| compound | symmetry | system | method | remark | result | experimental value |
|---|---|---|---|---|---|---|
| monoclinic Ba₆Bi₂K₃O₃Sb | C2/m, #12 | - | r2SCANh | doubtful: it includes the strain energy of another functional's geometry | formation energy referenced to the P4/mmm phases of KBa₂BiO and KBa₂SbO 0.282 meV per atom | - |
| rhombohedral CaZn | R3̄m, #166 | - | DFT-PBEsol | - | cell volume per atom 27.8 Å^3/atom | - |
| hexagonal Al₉Co₂Sr | P6/mmm, #191 | Zn replacing Co, 1 in 4 | DFT-r2SCAN | - | density of states within about 0.4 eV of the Fermi energy 0.275 states/eV per atom | - |
| HfTi5Ga6 | Immm | (001) surface, 11.9 Å film | DFT-HSE06 | - | electron work function 4.09 eV | - |
| monoclinic Ba₂S₃SeV | P2₁, #4 | - | PET-OMat-S (machine-learned potential) | - | transverse acoustic velocity vT in polycrystalline form 1.691 km/s; elastic-constant Debye temperature TD 182.3 K | - |
| orthorhombic Ag₅Pt₅Sr₂ | Pmmm, #47 | Al replacing Pt (next to 5 Ag and 3 Pt), 1 in 10 | DFT-HSE06 | doubtful: it includes the strain energy of another functional's geometry | substitution energy -0.85 eV | - |
| orthorhombic BFe | Cmcm, #63 | - | OFR2 | - | density of states within about 0.4 eV of the Fermi energy 0.701 states/eV per atom; spin polarisation in the vicinity of the Fermi level -46.18 %; maximum local spin moment 1.346 Bohr magnetons | BFe (Pnma): ordered moment 1.1 μB (for Fe, 4 K, magnetisation) |
| Sc8C3NS3 | R-3m | Y substituting for Sc (6-fold site), 1 in 16 | DFT-r2SCAN | - | cell length a 6.844 angstrom; unit cell dimension c 17.67 angstrom; mean dopant-site bond length (CN = 6) 2.538 angstrom; lattice volume change on a per-atom basis 1.907 % | - |
| Cu₂PdPt | - | (110) film, about 8 Å thick, with Mg for the outermost Cu | HSEsol | - | calculated electronic band gap 0.00 eV | - |
| cubic BaPo | Fm3̄m, #225 | - | DFT-r2SCAN | - | hole eff. mass (directional harmonic avg.) 0.347 m_e | - |
| Sc3ZrSn2N2 | P3m1 | neutral Sn vacancy (next to 3 Sc, 6 Sn and 3 Zr), 32-atom cell | DFT-PBEsol | - | density of states within about 0.4 eV of the Fermi energy 0.454 states/eV per atom | - |
| monoclinic CdHgMg₂Se₄ | Cm, #8 | - | r2SCAN+rVV10+SOC | - | hole eff. mass (directional harmonic avg.) 0.330 m_e | - |